Computed values

Within GW (G0W0 from PBE), antifluorite disodium selenide in Fm-3m, cubic (-2% biaxial strain in the (110) plane) is found to have a computed bandgap of 3.67 eV.

cubic copper (Cu) in Fm-3m, cubic was studied in GFN1-xTB (tight binding), where its VRH shear modulus G equals 17.89 GPa, its Young's modulus E in the Hill approximation equals 49.58 GPa, its elastic stiffness c11 equals 86.84 GPa, its elastic stiffness c12 equals 64.76 GPa, its elastic stiffness c44 equals 24.74 GPa and its Poisson's ratio (Hill) equals 0.385. In experiments on it, the shear modulus is 48 GPa (polycrystal, 293 K), the Young's modulus is 117 GPa (bulk material), the C11 is 168 GPa (single crystal, 300 K), the C12 is 122.1 GPa (fcc), the C44 is 75.5 GPa (fcc, single crystal, 298 K, adiabatic) and the Poisson's ratio is 0.34 (fcc, 293 K).

Within DFT (LDA), tetragonal ordered Sn0.5Ge0.25Si0.25 in P-4m2, tetragonal is found to have a Debye temperature ΘD from the average sound velocity of 308.1 K.

hexagonal ordered Hf0.5Ti0.5N in P-6m2, hexagonal (on the lattice of HfZrN2) was studied in DFT (PBEsol) (remark: without LO-TO splitting), where its highest optical phonon frequency at Γ equals 580 cm⁻¹.

Within MACE-MPA-0 (machine-learned potential), antiperovskite Rb3AuO in Pm-3m is found to have a volume per atom of 34.1 Å3/atom. When it is measured, the volume is 33.29 Å³/atom (diffraction).

Ga in Cmce was studied in DFT (PBEsol), where its N(E) within ~0.2 eV of EF equals 0.206 states/eV per atom, its ħω_p (directional average) equals 6.103 eV and its direction-averaged ρλ equals 16.58 10⁻¹⁶ Ω m².

zincblende indium monophosphide (-0.75% biaxial strain in the (001) plane) was studied in DFT (PBEsol), where its lowest Γ-point phonon frequency excluding acoustic modes (imaginary reported as negative) equals 297.3 cm⁻¹, its average lattice thermal conductivity at 300 K equals 66.77 W/m-K, its lattice contribution to the thermal conductivity normal to the c axis at 300 K equals 65.92 W/m-K, its c-axis phonon thermal conductivity κph at T = 300 K equals 68.45 W/m-K and its mean κ_lat of the monoisotopic crystal at T = 300 K equals 67.53 W/m-K. When InP (F-43m) is measured, the thermal conductivity is 0.68 W/(cm K) (300 K, n-type). When unstrained InP (cubic, F-43m) is measured, the thermal conductivity is 70 W/(m K). When unstrained InP (zincblende, F-43m) is measured, the thermal conductivity is 70 W/(m K) (298 K).

trigonal AlCu2Ru in P-3m1, trigonal was studied in DFT (PBEsol), where its intrinsic resistivity at 300 K equals 20.7 μΩ·cm.

NaLi7Se4 in P-43m was studied in DFT (LDA), where its electron band mass equals 0.39 m_e.

Within SCAN, zinc-blende ZnSe in F-43m is found to have a directionally averaged hole effective mass (harmonic mean) of 0.271 m_e. Experiment gives ZnSe (F-43m) a hole mass of 0.6 m_e (zincblende).

trigonal ZnMgSSe in P3m1, trigonal was studied in PBE0@PBE, where its computed bandgap equals 3.48 eV.

NaCl-type lanthanum monoselenide was studied in rSCAN, where its N(E) within ~0.4 eV of EF equals 0.565 states/eV per atom.

orthorhombic Cu2TaTi in Pmmm, orthorhombic was studied in vdW-DF2, where its volume per atom equals 15.6 Å3/atom.

cubic ordered ZnSe0.75S0.25 in P-43m, cubic was studied in DFT (PBEsol), where its polycrystalline shear wave velocity equals 2.409 km/s and its Debye temperature ΘD from the average sound velocity equals 288.1 K.

α-gallium(III) fluoride was studied in revTPSS, where its volume per atom equals 11.7 Å3/atom. In experiments on it, the volume is 11.77 Å³/atom (293 K, diffraction).

cubic Au5Nb3 in Im-3m, cubic was studied in PET-OMAD-S (machine-learned potential), where its volume per atom equals 17.4 Å3/atom.

Within PBEsol+D3(BJ), cubic caesium hexachlorogermanate (Cs2GeCl6) in Fm-3m, cubic is found to have a volume per atom of 27.1 Å3/atom. In the lab, it shows a volume of 29.56 Å³/atom (diffraction).

Within DFT (PBEsol), rutile-type magnesium dihydride (+1% uniaxial strain along [110]) (remark: doubtful) is found to have an average strain perpendicular to the loading direction of -0.071 %.

zinc-blende ZnS in F-43m was studied in rev-vdW-DF2, where its directionally averaged hole effective mass (harmonic mean) equals 0.355 m_e. When ZnS (F-43m) is measured, the hole mass is 0.59 m_e (zincblende, 300 K).

Within DFT (PBEsol), tetragonal dipotassium tetrabromopalladate (K2PdBr4) in P4/mmm, tetragonal (remark: without LO-TO splitting) is found to have a highest optical phonon frequency at Γ of 258 cm⁻¹. As measured, it has a highest zone-centre phonon of 260 cm⁻¹ (vibrational spectroscopy).

tetragonal IrCu in P4/mmm, tetragonal was studied in DFT (LDA), where its N(E) within ~0.2 eV of EF equals 1.448 states/eV per atom, its average Fermi velocity equals 3.561 10⁵ m/s, its VRH shear modulus G equals 85.46 GPa, its Young's modulus E in the Hill approximation equals 232.7 GPa, its elastic stiffness c11 equals 427.3 GPa and its elastic stiffness c12 equals 226.1 GPa.

Within DFT (PBEsol), tetragonal LiKTe in P4/nmm, tetragonal is found to have a computed smallest valence-to-conduction band gap at the same k-point of 2.493 eV.

A15 trivanadium silicide was studied in DFT (LDA), where its N(E) within ~0.2 eV of EF equals 1.480 states/eV per atom.

tetragonal Ru3Cu in P4/mmm, tetragonal was studied in DFT (PBEsol), where its incompressibility equals 280 GPa.

cubic ordered Mg0.5Cd0.5Ag in Fm-3m, cubic was studied in DFT (PBEsol), where its density ρ equals 8.203 g/cm³, its average nearest-neighbour interatomic distance equals 2.851 Å, its lattice parameter along the a axis equals 6.584 Å and its average nearest-neighbor distance at the 8-coordinate Cd site equals 2.851 Å. In experiments on it, a = 6.639 Å (diffraction).

Within DFT (PBEsol), B11 ZrAg in P4/nmm is found to have an in-plane ρ0 × λ (⊥ c) of 11.75 10⁻¹⁶ Ω m² and a ρλ along the c-axis of 15.45 10⁻¹⁶ Ω m².

rhombohedral ordered ZnS0.5Te0.5 in R3m, rhombohedral (-1.5% uniaxial strain along [0001], other dimensions held) was studied in DFT (LDA), where its directionally averaged hole effective mass (harmonic mean) equals 0.202 m_e, its strain-induced change in total energy equals 2.004 meV atom⁻¹ and its uniaxial stress (+ tensile, − compressive) equals -1.862 GPa.

Within SCAN, tetragonal AlRhRuTa in P4mm, tetragonal (remark: doubtful: it includes the strain energy of another functional's geometry) is found to have a formation enthalpy of -0.80 eV atom⁻¹.

Within DFT (PBE), tetragonal titanium trialuminide (TiAl3) in P4/mmm, tetragonal is found to have a N(E) within ~0.2 eV of EF of 0.762 states/eV per atom and an average Fermi velocity of 3.825 10⁵ m/s.

Within DFT (PBEsol), NaCl-type tin monoarsenide is found to have a volume per atom of 23.3 Å3/atom.

Within DFT (PBE), A15 AuTa3 is found to have a N(E) within ~0.2 eV of EF of 1.436 states/eV per atom.

Ni2Si in I4/mmm was studied in DFT (r2SCAN), where its phonon contribution to the basal-plane electrical resistivity at 300 K equals 6.440 μΩ·cm, its phonon-limited resistivity along the c axis at 300 K equals 3.953 μΩ·cm, its electron-phonon mass enhancement parameter λ equals 0.196 and its conduction-electron mean free path at 300 K equals 20.25 nm. Measurements on Ni2Si (orthorhombic, Pnma) find a resistivity of 25 μΩ cm (approximate).